Simulation summary

r²SCAN+rVV10 gives NbTi8 (I4/mmm) a bulk modulus of 120 GPa.

r²SCANh gives pseudowollastonite-type strontium germanate (C2/c) a theoretical band gap of 5.1 eV. Measurements on it find a band gap of 5.2 eV (optical transmission).

r²SCAN+rVV10 predicts that AlIn7Sb8 (F-43m) has a density of 5.52 g/cm³, an energy above competing phases of 5 meV/atom and a cohesive energy of 2.99 eV/atom.

r²SCAN+DMFT at 600 K with a fixed double counting gives Cr2CsSe4 (P2/m) (remark: sensitive to the assumed scattering) a paramagnet's power factor at 600 K by DMFT of 2.7 μW/(cm K²).

Boltzmann equation in r²SCAN+U predicts that V3Si2O8 (Pc) (remark: without scattering by spins) has a ratio of the best direction's lattice thermal conductivity to the worst's at 300 K by the Boltzmann equation in r2SCAN+U of 1.04, a lattice thermal conductivity in its worst direction at 300 K by the Boltzmann equation in r2SCAN+U of 14.40 W/(m K) and a mean lattice thermal conductivity in r2SCAN+U at 300 K of 14.6 W/(m K).

r²SCAN+DMFT at 600 K with a fixed double counting predicts that TaMn3 (P3m1) has a daylight transmittance of a metal's 10 nm film by DMFT of 13 %, a paramagnet's gap in DMFT's optics of 0.0 eV, a weight of the conductivity under 0.5 eV by DMFT, as a share of the bands' of 92 %, an absorption coefficient at 5000 nm by DMFT of 29.4 per μm, a reflectance at 5000 nm by DMFT of 84 % and a solar absorptance of a flat surface by DMFT of 34.6 %.

r²SCAN+rVV10 predicts that the (001) surface of MgHgCd2S4 (I-42m) has a surface energy of 0.8 J/m2.

HSE06 gives Nb4Sr3O12 (Im-3) (temperature: 300) a share of the heat-carrying phonons' scattering that is by four-phonon collisions at 300 K by the Boltzmann equation in HSE06 of 13.7 %.

r2SCAN gives Al2Nb3 (P4/mbm) a net moment of 0.0 μB/atom.

r2SCAN gives CoNdSi3 (I4mm) a phonon-limited resistivity at 300 K of 26 μΩ cm.

r2SCAN predicts that ScTbGe (I4/mmm) has a width of the hyperbolic range of photon energy of 0.00 eV, a chroma C* of 6, a lightness L* of 76, a redness a* of 0.00, a yellowness b* of 6 and a least plasma energy over polarisations of 1.53 eV.

r2SCAN gives In2SrN2 (R-3m) a lattice thermal conductivity along a at 300 K by the Boltzmann equation in r2SCAN of 16.74 W/(m K), a lattice thermal conductivity along b at 300 K by the Boltzmann equation in r2SCAN of 16.74 W/(m K), a lattice thermal conductivity along c at 300 K by the Boltzmann equation in r2SCAN of 12.77 W/(m K), a free path beyond which half of the heat is carried at 300 K by the Boltzmann equation in r2SCAN of 40.5 nm, a mean lattice thermal conductivity with one isotope of each element at 300 K by the Boltzmann equation in r2SCAN of 15.51 W/(m K) and a share of the heat-carrying phonons' scattering that is by four-phonon collisions at 300 K by the Boltzmann equation in r2SCAN of 5.6 %.

r²SCAN+rVV10 predicts that the (110) surface plane of CdY5Te4 (I4/m) has a work function of 3.1 eV.

r2SCAN predicts that double perovskite OsSm2LiO6 has a shear modulus of 64 GPa and a Young's modulus of 165 GPa.

r2SCAN gives Co3Fe (Pm-3m) a bulk modulus of 202 GPa.

r²SCAN+U predicts that NbNiO3 (P-1) has a volume of 11 Å³/atom.

HSE06 predicts that ReLa2O5 (I4/m) has a static permittivity of 20.

LDA predicts that the (110) surface plane of Zr3SiO8 (I-42m) has a surface energy of 1.7 J/m2.

r2SCAN gives Al5Co4Fe (P4/mmm) a largest atomic moment of 2.08 μB, a magnetisation of 0.00 T, a size of the spin polarisation at Fermi level of 0.00 % and a lead of parallel spins over the best other order of -19 meV per magnetic atom.

r²SCAN+rVV10 gives Pd4Sc5Si6 (Immm) a ratio of the second-greatest to the greatest of the three principal plasma energies of 0.67, a share of sunlight that a flat surface absorbs of 50 %, a transmittance of daylight through a film 10 nm thick of 22 %, a plasmonic quality −ε1/ε2 at 633 nm of 0.00, a reflectance at 633 nm of 50 % and a contrast of the reflectance between polarisations at 633 nm of 4 points.

r²SCANh predicts that melilite-type Be2Er2SiO7 has a density of 6.68 g/cm³ and an energy above competing phases of -13 meV/atom.

r2SCAN gives NiPdTe (P4/nmm) an energy of formation of -0.2 eV/atom.

r2SCAN predicts that the (100) surface of KInTe2 (I4/mcm) has a surface energy of 0.2 J/m2.

r2SCAN predicts that Sc6ZnTe2 (P-62m) has a volume of 22 Å³/atom.

r²SCAN with spin-orbit coupling gives In4Sb3As (P-43m) an inversion energy by r2SCAN (negative if inverted) of -0.22 eV.

strained cells' levels (r²SCAN, without spin-orbit coupling) gives Al2CS (I-42d) an electrons' deformation potential of 3.3 eV.

r2SCAN predicts that In2Hg4O7 (P6_3/mmc) has a volume of 16 Å³/atom.

r2SCAN gives SnAg2BaS4 (I222) a volume of 25 Å³/atom. In the lab, it shows a volume of 24.78 Å³/atom (diffraction).

r2SCAN predicts that the (01-12) surface plane of discandium carbide (P-3m1) has a surface energy of 1.3 J/m2.

r²SCAN+rVV10 predicts that the (001) surface plane of HfRb4S4 (I-42m) has a surface energy of 0.2 J/m2.

linear response in r²SCAN predicts that RuSc3B7 (Cmcm) has an electron-phonon coupling λ of 0.29.

r²SCAN+rVV10 predicts that Mg2CdS3 (Cmc21) has a density of 3.06 g/cm³, an energy above competing phases of 33 meV/atom and a cohesive energy of 3.73 eV/atom.